* Zr2TiNiSi4 [Pm]: DFT-PBEsol lattice constant a 5.058 Å, lattice constant b 3.670 Å, lattice constant c 6.828 Å, density 5.344 g/cm³, mean distance to the nearest neighbour 2.437 Å, β of the conventional cell 100.3 °
* MnFeNi2P2 [Pmn2_1, orthorhombic], under uniaxial strain of -2% in the [100] direction: DFT-PBE lattice constant a 3.424 Å, lattice constant b 5.727 Å, lattice constant c 6.776 Å, density 7.252 g/cm³, mean distance to the nearest neighbour 2.224 Å, shortest distance from Mn to its first shell of neighbours 2.308 Å
* Ba3Ti2O7 [Fmm2, orthorhombic]: DFT-PBEsol lattice constant a 5.642 Å, lattice constant b 21.11 Å, lattice constant c 5.648 Å, density 6.119 g/cm³, mean distance to the nearest neighbour 2.133 Å
* PbSi [I-4m2, tetragonal]: DFT-PBE lattice constant a 5.598 Å, lattice constant c 3.147 Å, density 7.924 g/cm³, mean distance to the nearest neighbour 2.907 Å
* Ba2FeVO6 [Pmm2], -2.4% uniaxial strain along [100]: DFT-PBEsol lattice constant a 3.785 Å, lattice constant b 8.142 Å, lattice constant c 4.023 Å, density 6.396 g/cm³, mean distance to the nearest neighbour 2.026 Å, shortest distance from V to its first shell of neighbours 1.705 Å
* KInTe2 [I4/mcm, tetragonal], +1.5% (110) biaxial strain: DFT-PBE lattice constant a 8.855 Å, lattice constant c 7.560 Å, density 4.585 g/cm³, mean distance to the nearest neighbour 3.091 Å, shortest distance from K to its first shell of neighbours 3.763 Å, longest distance from K to its first shell of neighbours 3.806 Å [measured: unstrained KInTe2 (I4/mcm): a = 8.52, c = 7.39 Å (diffraction)]
* ordered In0.75Al0.25As [R3m, rhombohedral], -0.8% (0001) biaxial strain: DFT-PBEsol lattice constant a 4.200 Å, lattice constant c 41.69 Å, density 5.249 g/cm³, mean distance to the nearest neighbour 2.556 Å, shortest distance from In to its first shell of neighbours 2.601 Å, longest distance from In to its first shell of neighbours 2.644 Å
* Ti2SiGeO8 [Immm], +1% biaxial strain in the (001) plane: DFT-r2SCAN lattice constant a 5.744 Å, lattice constant b 6.370 Å, lattice constant c 6.329 Å, density 4.652 g/cm³, mean distance to the nearest neighbour 1.856 Å, shortest distance from Ge to its first shell of neighbours 1.895 Å
* cubic perovskite SrNbO3 [Pm-3m, cubic]: DFT-PBE lattice constant a 4.062 Å, density 5.663 g/cm³, mean distance to the nearest neighbour 2.199 Å [measured: a = 4.02 Å (cubic perovskite)]
* RuO2 [P42/mnm]: DFT-PBE lattice constant a 4.524 Å, lattice constant c 3.121 Å, density 6.917 g/cm³, mean distance to the nearest neighbour 1.956 Å [measured: a = 4.49, c = 3.11 Å (tetragonal), density = 6.97 g/cm³ (tetragonal, relative density)]
* GeSiN2O [Cm, monoclinic], under uniaxial strain of -1.2% in the [001] direction: DFT-PBEsol lattice constant a 5.643 Å, lattice constant b 9.129 Å, lattice constant c 4.934 Å, density 3.782 g/cm³, mean distance to the nearest neighbour 1.710 Å, shortest distance from Si to its first shell of neighbours 1.638 Å
* TiNbN2 [C2/m, monoclinic], under uniaxial strain of +0.75% in the [010] direction: DFT-PBEsol lattice constant a 10.02 Å, lattice constant b 3.055 Å, lattice constant c 5.285 Å, density 7.047 g/cm³, mean distance to the nearest neighbour 2.118 Å, shortest distance from N to its first shell of neighbours 2.074 Å
* ordered Hf0.5Zr0.25Ti0.25N [P2/m, monoclinic], -0.5% (001) biaxial strain: DFT-PBEsol lattice constant a 5.418 Å, lattice constant b 3.138 Å, lattice constant c 5.467 Å, density 10.46 g/cm³, mean distance to the nearest neighbour 2.208 Å, shortest distance from Ti to its first shell of neighbours 2.203 Å
* ordered Hf0.25Ti0.75O2 [Cm, monoclinic]: DFT-PBEsol lattice constant a 12.49 Å, lattice constant b 3.834 Å, lattice constant c 8.722 Å, density 4.996 g/cm³, mean distance to the nearest neighbour 1.855 Å, β of the conventional cell 134.3 °
* TaNbCSi [R3m, rhombohedral]: DFT-PBE lattice constant a 3.164 Å, lattice constant c 19.69 Å, density 9.162 g/cm³, mean distance to the nearest neighbour 2.326 Å
* ordered CdS0.5Se0.5 [R3m, rhombohedral]: DFT-PBEsol lattice constant a 4.212 Å, lattice constant c 20.68 Å, density 5.266 g/cm³, mean distance to the nearest neighbour 2.553 Å
* B2 ruthenium monoaluminide: DFT-PBE lattice constant a 3.003 Å, density 7.852 g/cm³, mean distance to the nearest neighbour 2.601 Å [measured: a = 2.992 Å (diffraction), density = 7.95 g/cm³ (B2)]
* Mg2Zn3O5 [Imm2], -1% uniaxial strain along [100]: DFT-PBEsol lattice constant a 3.200 Å, lattice constant b 16.06 Å, lattice constant c 4.600 Å, density 4.562 g/cm³, mean distance to the nearest neighbour 1.968 Å, shortest distance from O to its first shell of neighbours 1.962 Å
* Hf3Nb3CrN7 [Cm, monoclinic], -0.75% (010) biaxial strain: DFT (LDA) lattice constant a 10.16 Å, lattice constant b 3.133 Å, lattice constant c 9.187 Å, density 10.99 g/cm³, mean distance to the nearest neighbour 2.104 Å, shortest distance from Cr to its first shell of neighbours 1.973 Å
* NiIrZnSi [F-43m, cubic], at 6 gigapascals: DFT-PBE lattice constant a 5.860 Å, density 11.37 g/cm³, mean distance to the nearest neighbour 2.537 Å, mean distance from the Ir site to its 8 nearest neighbours 2.537 Å
* lanthanum orthoniobate (LaNbO4) [I4_1/a, tetragonal]: DFT-PBEsol lattice constant a 5.373 Å, lattice constant c 11.51 Å, density 5.915 g/cm³, mean distance to the nearest neighbour 1.970 Å, shortest distance from La to its first shell of neighbours 2.483 Å, longest distance from La to its first shell of neighbours 2.489 Å [measured: LaNbO4 (monoclinic, C2/c): density = 5.906 g/cm³ (powder, X-ray density, XRD unit cell)]
* LuNi5Sn [Pnma, orthorhombic]: DFT-PBE lattice constant a 7.974 Å, lattice constant b 4.816 Å, lattice constant c 10.19 Å
* W [Im-3m]: DFT-PBE lattice constant a 3.185 Å, density 18.90 g/cm³, mean distance to the nearest neighbour 2.758 Å [measured: a = 3.158 Å (bcc, 293 K), density = 19.3 g/cm³ (cubic)]
* barium iron tantalate (Ba2FeTaO6) [P4/mmm, tetragonal]: DFT-r2SCAN (remark: not the ground state) lattice constant a 4.025 Å, lattice constant c 8.320 Å, density 7.483 g/cm³, mean distance to the nearest neighbour 2.148 Å, shortest distance from Ta to its first shell of neighbours 1.964 Å, longest distance from Ta to its first shell of neighbours 2.013 Å
* Ba3SrNb2O9 [P6_3/mmc, hexagonal], at 2 gigapascals: DFT-PBE lattice constant a 6.028 Å, lattice constant c 15.85 Å, density 5.524 g/cm³, mean distance to the nearest neighbour 2.164 Å, shortest distance from Ba to its first shell of neighbours 2.751 Å, longest distance from Ba to its first shell of neighbours 3.037 Å [measured: Ba3SrNb2O9 (P63/mmc) at ambient pressure: a = 6.064, c = 15.38 Å (diffraction)]
* CuZn4 [C2/m, monoclinic], under uniaxial strain of +1% in the [100] direction: DFT-PBE lattice constant a 16.81 Å, lattice constant b 2.732 Å, lattice constant c 6.412 Å, density 7.661 g/cm³, mean distance to the nearest neighbour 2.617 Å, shortest distance from Cu to its first shell of neighbours 2.591 Å
* Zr2N2O [I4/mmm, tetragonal], at 3 gigapascals: DFT-PBEsol lattice constant a 3.961 Å, lattice constant c 10.99 Å, density 4.364 g/cm³, mean distance to the nearest neighbour 2.023 Å, shortest distance from N to its first shell of neighbours 2.135 Å, longest distance from N to its first shell of neighbours 2.135 Å
* ordered Ta0.4Nb0.6N [P-6m2, hexagonal], +1.2% (0001) biaxial strain: DFT-PBEsol lattice constant a 2.966 Å, lattice constant c 14.26 Å, density 10.87 g/cm³, mean distance to the nearest neighbour 2.225 Å, shortest distance from Ta to its first shell of neighbours 2.222 Å, longest distance from Ta to its first shell of neighbours 2.231 Å
* Hf4C3N [R-3m, rhombohedral], -2.4% (11-20) biaxial strain: DFT-PBEsol lattice constant a 3.195 Å, lattice constant c 30.92 Å, density 13.68 g/cm³, mean distance to the nearest neighbour 2.220 Å, shortest distance from C to its first shell of neighbours 2.205 Å, longest distance from C to its first shell of neighbours 2.313 Å
* SnPtSe4 [P-3m1]: PBE+D3(BJ) lattice constant a 3.812 Å, lattice constant c 10.74 Å, density 7.733 g/cm³, mean distance to the nearest neighbour 2.631 Å
* ordered CdSe0.25Te0.75 [Cm, monoclinic], +2.4% (100) biaxial strain: DFT-r2SCAN lattice constant a 16.73 Å, lattice constant b 4.675 Å, lattice constant c 8.078 Å, density 5.468 g/cm³, mean distance to the nearest neighbour 2.776 Å, shortest distance from Te to its first shell of neighbours 2.824 Å
* Hf5ZrN6 [P2/m, monoclinic], under uniaxial strain of -1% in the [010] direction: DFT-r2SCAN lattice constant a 5.563 Å, lattice constant b 3.162 Å, lattice constant c 7.869 Å, density 12.81 g/cm³, mean distance to the nearest neighbour 2.240 Å, shortest distance from N to its first shell of neighbours 2.212 Å